Calculated properties

With r2SCAN, we obtain for BaP10 [Cmc2_1] a theoretical smallest valence-to-conduction band separation at the same k-point of 1.56 eV.
Calculations on AsFMgSr [P4/nmm] with r2SCAN yield a theoretical smallest valence-to-conduction band separation at the same k-point of 1.94 eV.
With r2SCAN, we obtain for Ba3GeO4 [Pmn2_1] a theoretical smallest valence-to-conduction band separation at the same k-point of 2.87 eV.
With r2SCAN, we obtain for magnesium ditantalate [Pmn2_1] a theoretical smallest valence-to-conduction band separation at the same k-point of 3.69 eV and a theoretical band gap in the presence of spin-orbit coupling of 3.57 eV. In experiments on MgTa2O6 (P42/mnm), the band gap is 4.28 eV (absorption edge in optical transmission).